monoclinic Sr₂YLuAg₂Se₆ in No. 8; r2SCAN; mass per unit volume 6.030 g cm⁻³; average nearest-neighbour interatomic distance 2.805 Å; cell length a 18.01 Å; unit-cell parameter b 4.105 Å; c-axis length 8.636 Å; interaxial angle β in the conventional cell 103.2 degrees
monoclinic MgCdZn₂S₄ in No. 8; r2SCAN+D4; computed energy gap 2.5 eV
tetragonal TiIrRhIn in No. 119, (001) plane strained biaxially by +1%; r2SCAN; cell length a 4.262 Å; c-axis length 6.929 Å; mass per unit volume 12.08 g cm⁻³; average nearest-neighbour interatomic distance 2.746 Å; minimum first-shell distance around Ti 2.746 Å; longest Ti–neighbour distance in the first coordination sphere 3.014 Å
orthorhombic CaTe₃ in No. 41; r2SCAN+D3(BJ) (remark: doubtful: the gap is so narrow that the bands may be crossed or inverted); computed lowest direct bandgap 0.114 eV
tetragonal LaCo₂PbSi in No. 107; HSE06; lowest q = 0 optical phonon frequency ν_opt (minus sign if imaginary) 116.9 1/cm
trigonal SnGeSi in No. 156, (0001) plane strained biaxially by -1%; GFN1-xTB (tight binding) (remark: without LO-TO splitting); top zone-centre optical mode 441 1/cm
Cs2Ga2As2O in C2/m; HSE06; lowest q = 0 optical phonon frequency ν_opt (minus sign if imaginary) 46.44 1/cm
tetragonal ZrPd₂ in No. 139; LDA; computed energy gap 0.0 eV
ZrSiO4 in I41/amd, +2% biaxial strain in the (110) plane; PET-OMat-S+D3(BJ) (machine-learned potential); atomic volume 11 Å³/atom [measured: unstrained ZrSiO4 (I41/amd): volume 10.93 Å³/atom (diffraction)]
monoclinic SrGeNb₂O₈ in No. 12, (001) plane strained biaxially by -2%; LAK; computed lowest direct bandgap 4.937 eV
hexagonal GaSe in No. 194; LDA; atomic volume 24 Å³/atom [measured: GaSe (P-6m2): volume 24.14 Å³/atom (diffraction)]
orthorhombic PbO₂ in No. 62; MS-B86bl; formation energy -0.6 eV per atom [measured: PbO2 (tetragonal, P42/mnm): formation enthalpy -277.4 kJ/mol (298 K)]
tetragonal Ag₂CdVTe₄ in No. 121; PBEsol (remark: without LO-TO splitting); top zone-centre optical mode 275 1/cm
TiNbCN in Pmm2; PBEsol; Poisson's ratio ν_H in the Hill approximation 0.302; v_L (polycrystal) 8.128 km/s; shear sound speed (polycrystalline) 4.326 km/s; θ_D from elastic constants 656.6 K [measured: TiNbCN (alloy, Fm-3m): Poisson's ratio 0.22 (sound velocity)]
trigonal CsKPbF₆ in No. 156, (0001) plane strained biaxially by -3%; r2SCAN; computed lowest direct bandgap 4.448 eV
trigonal Cd₅HgSe₄Te₂ in No. 156; LDA; lowest q = 0 optical phonon frequency ν_opt (minus sign if imaginary) 17.79 1/cm